Computed values

When CoNiGeSi (space group P21) (+1% biaxial strain in the (001) plane) is calculated with PBEsol, the volume is 11.6 Å³/atom.

When the strontium manganese silicide SrMnSi2 (space group I4/mmm) is calculated with MACE-MPA-0 (machine-learned potential) (remark: without LO-TO splitting), the highest zone-center phonon is 319 cm-1.

We ran PET-OMat-S (machine-learned potential) on Li2AgSn (space group F-43m) (remark: without LO-TO splitting) and found that its highest zone-center phonon is 317 cm-1.

We ran PET-MAD-S 1.6+D3(BJ) (machine-learned potential) on S3Se5Sn4 (space group Cm) (ordered Cm structure with 50% unlike-atom pairs) and found that its formation energy is -0.49 eV/atom.

When the Fe-Ni compound Fe4Ni (space group Fmmm) ((001) plane strained biaxially by -0.5%) is calculated with PET-OMat-S (machine-learned potential), the volume is 11.3 Å³/atom.

When the scandium indium nitride Sc5In2N7 (space group R-3m) is calculated with PET-OMat-S (machine-learned potential), the elastic constant C44 is 94.54 GPa, the Poisson's ratio (Hill average) is 0.240, the longitudinal speed of sound in a polycrystal is 7.814 km/s, the transverse speed of sound in a polycrystal is 4.567 km/s and the elastic Debye temperature is 659.5 K.

When the cobalt zinc nitride Co3ZnN (space group Pm-3m) is calculated with PET-OMat-S (machine-learned potential), the longitudinal speed of sound in a polycrystal is 6.246 km/s, the transverse speed of sound in a polycrystal is 3.436 km/s and the elastic Debye temperature is 520.7 K.

We ran WC on the tantalum tungsten silicide TaW3Si8 (space group Pmmm) and found that its density of states within about 0.4 eV of the Fermi level is 0.215 states/eV per atom.

When a sheet of AgInI2 is calculated with PBE, the lattice constant a is 4.593 Å, the lattice constant b is 9.317 Å, the mean distance to the nearest neighbour is 2.953 Å, the height between the outermost atoms is 5.423 Å, the shortest distance from Ag to its first shell of neighbours is 2.864 Å and the longest distance from Ag to its first shell of neighbours is 3.107 Å.

We ran PBE on the Ag-Ni-Sn compound Ag5NiSn2 (space group Pmm2) and found that its density of states within about 0.2 eV of the Fermi level is 0.343 states/eV per atom.

We ran PET-OMat-S (machine-learned potential) on fcc Sb and found that its volume is 27.4 Å³/atom. Experimentally, it has a volume of 24.49 Å³/atom (diffraction).

We ran PBE on the potassium silver aluminum chloride K2AgAlCl6 (space group Fm-3m) ((001) in-plane biaxial strain of +1.6%, no out-of-plane cell relaxation) (remark: doubtful) and found that its hole mass (harmonic mean over directions) is 1.059 m_e.

We ran rev-vdW-DF2 on Mo3S6Te2W (space group Imm2) ((010) plane strained biaxially by -3%) and found that its volume is 19.2 Å³/atom.

We ran WC on the yttrium indium nitride YInN2 (space group R-3m) and found that its calculated band gap is 1.65 eV.

When Ga4NPSb2 (space group I-4) is calculated with PBEsol+D3(BJ), the electron effective mass is 0.06 m_e.

We ran MS2 on theta-TaN (space group P-6m2) and found that its density of states within about 0.2 eV of the Fermi level is 0.029 states/eV per atom.